DFT results

wurtz-stannite Cu₂ZnSiS₄ (ε = +4.5% along [010], all other strain components zero) was studied in GGA-PBEsol, where its hole effective mass (harmonic mean over directions) equals 0.685 m_0, its E(ε) − E(0) equals 14.08 meV/atom and its applied uniaxial stress (σ > 0 for tension) equals 5.665 GPa.
In₂Ga₂B₄AsP₇ in P1 (32% unlike-species pairs, P1 ordering) was studied in r²SCAN, where its average volume per atom equals 16.9 Å³ per atom.
Ca3WO6 in P21/c (+2.4% uniaxial strain along [100], other dimensions held) was studied in HSE, where its lowest photon energy hν with α ≥ 10 μm⁻¹ equals 4.990 eV, its reflectivity R(λ = 589 nm) equals 11.92 %, its refractive index at 589 nm equals 2.055, its 589 nm extinction coefficient equals 0.000, its refractive index at 193 nm equals 1.644 and its 193 nm extinction coefficient equals 1.536.
Zr₂SOH₂Br₂ in Pm was studied in r2SCAN+rVV10, where its average volume per atom equals 17.2 Å³ per atom.
Within SG4, W₂B in I4/mcm (+3.6% [001]/[100] shear strain) is found to have a computed E_gap of 0.00 eV. Measurements on unstrained W2B (I4/mcm) find a band gap of 0 eV (a metal, no gap).
GeSnS₂Te₂ in P3̄m1 was studied in HSE06+D3(BJ), where its computed E_gap equals 0.00 eV.
Within GGA-PBEsol, ordered Mg₀.₅Cd₀.₅Se in Cm is found to have an average volume per atom of 27.2 Å³ per atom.
Within GGA-PBEsol, Fe₂CoNi in P4/mmm (-3% biaxial strain parallel to (110)) is found to have an average volume per atom of 10.5 Å³ per atom.
Within HSE, NbMo₂CrN₂ in P4mm (+1% biaxial strain parallel to (001)) (remark: doubtful) is found to have a magnetic moment of 0.31 μ_B/atom.
Within WC, AgIn in P6/mmm is found to have an electronic DOS in a window of about ±0.2 eV centered on the Fermi energy of 0.366 states/eV per atom.
Within PET-OMat-S (machine-learned potential), TaMo3Ni2Co2 in Fmm2 is found to have an average volume per atom of 13.3 Å³ per atom.
Within GGA-PBEsol, MgCoIrSn in F-43m (-1.5% biaxial strain in the (110) plane) is found to have an electronic DOS in a window of about ±0.2 eV centered on the Fermi energy of 0.461 states/eV per atom, a mean magnitude of the group velocity on the Fermi surface of 3.892 10⁵ m/s, a DOS spin polarization near E_F of 38.84 %, a largest on-site spin moment of 0.335 μ_B, an E(ε) − E(0) of 6.405 meV/atom and an average in-plane stress (tensile positive) of -4.776 GPa.
LaAlF₆ in Fm3̄m (uniaxial strain ∥ [110]: +2%) was studied in rSCAN, where its average volume per atom equals 17.6 Å³ per atom.
Hf₂PdSb₃ in P4̄m2 was studied in GGA-PBEsol, where its bulk modulus B_0 equals 116 GPa.
SrCuSF in P4/nmm was studied in HSE, where its length of lattice vector a equals 3.963 Å, its c lattice constant equals 8.697 Å, its density equals 4.918 g/cm3 and its average distance from each atom to its closest neighbor equals 2.447 Å. Measurements on SrCuSF (P4/nmm) find a = 3.957, c = 8.66 Å (diffraction).
Rb₂GeClBr₅ in I4mm (+2.4% equibiaxial strain in (001), other strain components zero) was studied in r²SCAN, where its E(ε) − E(0) equals 2.810 meV/atom and its average in-plane stress (tensile positive) equals 0.612 GPa.